Computed values

* tetragonal MgZnS2 in No. 115: r2SCAN meta-GGA incompressibility 68 GPa
* In3Se2S2 in R-3m: r2SCAN+rVV10 incompressibility 42 GPa
* trigonal RhCuAl3 in No. 156: r2SCAN meta-GGA incompressibility 135 GPa
* orthorhombic RaNiO(O2) in No. 36: r2SCAN+U incompressibility 68 GPa
* monoclinic Sc8Hf3TaN12 in No. 12: r2SCAN meta-GGA incompressibility 239 GPa
* monoclinic calcium orthovanadate in No. 14: GGA-PBEsol incompressibility 48 GPa [experiment: Ca3V2O8 (trigonal whitlockite-related, R3c): bulk modulus = 69 GPa (296 K, high-pressure synchrotron powder XRD)]
* CaMgB4 in P6/mmm: r2SCAN meta-GGA incompressibility 137 GPa
* tetragonal CaCu2Si2 in No. 139: r2SCAN+rVV10 incompressibility 104 GPa [experiment: bulk modulus = 93 GPa]
* hexagonal cesium zinc trifluoride in No. 194: r2SCAN meta-GGA incompressibility 67 GPa
* Co4InGe3 in R3: r2SCAN meta-GGA incompressibility 155 GPa
* CdZn3Sb8O16 in P222: r2SCAN meta-GGA incompressibility 34 GPa
* rhombohedral In2TeSe in No. 160: r2SCAN+rVV10 incompressibility 25 GPa
* tetragonal IrZnTl2 in No. 136: r2SCAN meta-GGA incompressibility 93 GPa
* trigonal Ta4CN in No. 164: r2SCAN meta-GGA incompressibility 281 GPa
* Rb3Ca2VMo2O12 in Cc: r2SCAN meta-GGA incompressibility 40 GPa
* Li2ZrWN4 in Pc: r2SCAN meta-GGA incompressibility 99 GPa